DFT results

When the (010) surface of InBr in Cmcm (12.1 Å film) is calculated with PBEsol, the mean distance to the nearest neighbour is 2.979 Å, the distance between the film's outermost nuclei is 9.465 Å and the shortest distance between two atoms is 2.969 Å. When antimony replacing selenium (next to 3 W) in TaWS2Se2 in P3m1, #156 (substitution level 1/8) is calculated with r2SCAN+rVV10, the lattice constant a is 3.332 Å, the lattice constant c is 12.75 Å, the mean distance from the doped site to its 3 nearest neighbours is 2.761 Å and the change in volume per atom is 1.584 %. When the (001) surface of CsI3 in Pnma (5.0 Å film) is calculated with HSE06@PBE, the calculated smallest direct gap is 3.022 eV. In experiments on bulk CsI3 (Pnma), the band gap is 1.79 eV (single crystal). When a neutral As vacancy (site 8 of 10) in InGaAl8As10 in P1 (40-atom cell) is calculated with PBE, the mean outward shift of the defect site's first shell of neighbours is -0.288 Å and the largest shift of a host atom is 0.471 Å.